Computed values

Compound; Symmetry; Case; Method; Remark; Theoretical bandgap [eV]; measured
hexagonal La3GdCd12; P-6m2; -; HISS; -; 0.0; -
diiron trioxide; -; (100)-cut slab, thickness of about 10 Å, with substitution of the outermost Fe by Co; HSE06; doubtful; 1.0; -
orthorhombic Nb2Sn3; Cmce; -; HISS; -; 0.0; -
AgGaSe2; Pna21; -; PBEsol; -; 0.4; AgGaSe2 (Pna21): band gap 1.83 eV (nanostructure, UV-vis absorption edge extrapolation)